We ran PBE on Al₂PAs [P-4m2, #115] (+2.4% equibiaxial strain in (001)) (remark: doubtful) and found that its orientationally averaged electronic relative permittivity εr,∞ is 8.986. As measured, KI (rock-salt, Fm-3m) has an electronic permittivity of 2.69 (square of optical refractive index). When CsCl-type potassium iodide is calculated with PBE, the orientationally averaged electronic relative permittivity εr,∞ is 3.222. In the lab, BN (F-43m) shows an electronic permittivity of 4.5 (cubic, 300 K) and a refractive index of 2.117 (cubic (zincblende), at 589 nm, 300 K). In the lab, BN (hexagonal layered (hBN), P63/mmc) shows a size of the birefringence of 0.9 (single crystal, at 250 nm, optically negative, imaging spectroscopic ellipsometry). We ran PBE on boron nitride [F-43m, #216] and found that its orientationally averaged electronic relative permittivity εr,∞ is 4.614, its isotropically averaged refractive index n(λ → ∞) is 2.148 and its optical birefringence (extraordinary minus ordinary) is 0.000. When Ga₅AlP₆ [P3m1, #156] (+0.5% equibiaxial strain in (0001)) is calculated with PBE (remark: doubtful), the orientationally averaged electronic relative permittivity εr,∞ is 10.03. When Mg₃HgO₄ [Cmmm, #65] is calculated with PBE (remark: doubtful), the orientationally averaged electronic relative permittivity εr,∞ is 4.753. As measured, CdS (F-43m) has an electronic permittivity of 5.27 (zincblende) and a refractive index of 2.5 (hawleyite, at 589 nm). When zinc-blende CdS [F-43m] is calculated with PBE+D4 (remark: doubtful), the orientationally averaged electronic relative permittivity εr,∞ is 6.247 and the isotropically averaged refractive index n(λ → ∞) is 2.499. When Hg2ZnTe3 [C2] is calculated with PBE (remark: doubtful), the orientationally averaged electronic relative permittivity εr,∞ is 13.17 and the isotropically averaged refractive index n(λ → ∞) is 3.629. As measured, unstrained FeS2 (Pa-3) has an electronic permittivity of 21.32 (infrared reflectivity oscillator fit) and a refractive index of 3.07. We ran LDA on marcasite FeS2 [Pnnm] (+2% biaxial strain in the (001) plane, other dimensions held) (remark: doubtful) and found that its orientationally averaged electronic relative permittivity εr,∞ is 21.84 and its isotropically averaged refractive index n(λ → ∞) is 4.674. When SiO2 (amorphous) at ambient pressure is measured, the electronic permittivity is 2.15 (high-frequency dielectric constant). We ran PBE+D3 on stishovite (silica) (at 8 GPa) and found that its orientationally averaged electronic relative permittivity εr,∞ is 3.416. When GaInN₂ [R-3m, #166] is calculated with PBEsol (remark: doubtful), the orientationally averaged electronic relative permittivity εr,∞ is 9.659 and the isotropically averaged refractive index n(λ → ∞) is 3.108. We ran PBE on ScInGaN₃ [P-3m1, #164] (fixed ScInAlN₃ cell) (remark: doubtful) and found that its orientationally averaged electronic relative permittivity εr,∞ is 9.619 and its isotropically averaged refractive index n(λ → ∞) is 3.101. We ran LDA on Mg₂CdZnO₄ [P3m1, #156] (at 1.5 GPa) (remark: doubtful) and found that its orientationally averaged electronic relative permittivity εr,∞ is 4.212. In experiments on unstrained AlAs (F-43m), the electronic permittivity is 8.16. In experiments on unstrained AlAs (zincblende, F-43m), the refractive index is 3 (at 900 nm, approximate). When wurtzite aluminum arsenide (+2% equibiaxial strain in (0001)) is calculated with PBE (remark: doubtful), the orientationally averaged electronic relative permittivity εr,∞ is 9.702 and the isotropically averaged refractive index n(λ → ∞) is 3.115. Experimentally, CuP2 (monoclinic, P21/c) has an electronic permittivity of 10.5 (film, 300 K, spectroscopic ellipsometry). We ran PBEsol on copper diphosphide [P2₁/c, #14] ([010] axis strained uniaxially by +0.8%) (remark: doubtful) and found that its orientationally averaged electronic relative permittivity εr,∞ is 17.45 and its isotropically averaged refractive index n(λ → ∞) is 4.177. We ran PBEsol on CdZnS₂ [R3m, #160] (remark: doubtful: the k-mesh, or the interpolation on it, may be too coarse) and found that its orientationally averaged electronic relative permittivity εr,∞ is 6.302. When Li3N [P6/mmm] (+1.5% biaxial strain in the (10-10) plane) is calculated with PBE (remark: doubtful), the orientationally averaged electronic relative permittivity εr,∞ is 5.895. When BaAlSiH [P3m1, #156] is calculated with PBE (remark: doubtful), the orientationally averaged electronic relative permittivity εr,∞ is 14.19 and the isotropically averaged refractive index n(λ → ∞) is 3.766. When Ba₂ScTaO₆ [P4/mmm, #123] (+0.5% equibiaxial strain in (110)) is calculated with PBE (remark: doubtful), the orientationally averaged electronic relative permittivity εr,∞ is 5.064 and the isotropically averaged refractive index n(λ → ∞) is 2.250. Experiment gives HgI2 (P42/nmc) a refractive index of 2.45 (at 589 nm, lower of two listed values). We ran PBE+D3(BJ) on red mercuric iodide (remark: doubtful) and found that its orientationally averaged electronic relative permittivity εr,∞ is 6.349 and its isotropically averaged refractive index n(λ → ∞) is 2.520. When GeSnO₄ [Cmmm, #65] (fixed GeTiO₄ cell) is calculated with PBE, the orientationally averaged electronic relative permittivity εr,∞ is 4.202 and the isotropically averaged refractive index n(λ → ∞) is 2.050. We ran PBEsol on Ga2BP3 [Imm2] (+3% biaxial strain in the (001) plane, other dimensions held) (remark: doubtful) and found that its orientationally averaged electronic relative permittivity εr,∞ is 11.16 and its isotropically averaged refractive index n(λ → ∞) is 3.341. We ran PBE on CdAl₂Te₄ [Fd-3m, #227] (remark: doubtful) and found that its orientationally averaged electronic relative permittivity εr,∞ is 11.77 and its isotropically averaged refractive index n(λ → ∞) is 3.431. In the lab, unstrained MgO (Fm-3m) shows an electronic permittivity of 3 (from n squared) and a refractive index of 1.74 (at 589 nm). When MgO [Fm-3m] (+3% biaxial strain in the (111) plane, other dimensions held) is calculated with r2SCAN, the orientationally averaged electronic relative permittivity εr,∞ is 3.051, the isotropically averaged refractive index n(λ → ∞) is 1.747 and the optical birefringence (extraordinary minus ordinary) is -0.013. We ran PBE on magnesium germanium phosphide [I-42d, #122] (fixed MgSiP₂ cell) (remark: doubtful) and found that its orientationally averaged electronic relative permittivity εr,∞ is 9.279 and its isotropically averaged refractive index n(λ → ∞) is 3.046. When Sc₃Ga₂N₅ [Immm, #71] (fixed Sc₃In₂N₅ cell) is calculated with PBEsol (remark: doubtful), the orientationally averaged electronic relative permittivity εr,∞ is 10.24. When GaN (F-43m) is measured, the electronic permittivity is 5.35 (zinc blende, single crystal, 300 K). We ran PBE on zincblende gallium nitride [F-43m, #216] and found that its orientationally averaged electronic relative permittivity εr,∞ is 6.121. We ran PBEsol on SnSi₄C₅ [I-4m2, #119] (remark: doubtful) and found that its orientationally averaged electronic relative permittivity εr,∞ is 7.616. We ran PBE on CuAu-ordered InGaP₂ (-2% equibiaxial strain in (001)) (remark: doubtful) and found that its orientationally averaged electronic relative permittivity εr,∞ is 11.33. When 3R-CuRhO₂ (+1.5% shear, axes [0001] and [1-100]) is calculated with PBEsol (remark: doubtful), the orientationally averaged electronic relative permittivity εr,∞ is 12.01 and the isotropically averaged refractive index n(λ → ∞) is 3.466. In experiments on CdSe0.25S0.75 (alloy, P63mc), the refractive index is 2.32 (film, transmission). When Cd₄S₃Se [P3m1, #156] is calculated with PBEsol (remark: doubtful), the orientationally averaged electronic relative permittivity εr,∞ is 6.935 and the isotropically averaged refractive index n(λ → ∞) is 2.633. When Y2ScInN4 [I-4m2] (+4.5% biaxial strain in the (001) plane) is calculated with PBE (remark: doubtful), the orientationally averaged electronic relative permittivity εr,∞ is 9.909. We ran PBE on Ga₃InN₄ [Cm, #8] (remark: doubtful) and found that its orientationally averaged electronic relative permittivity εr,∞ is 6.910 and its isotropically averaged refractive index n(λ → ∞) is 2.629.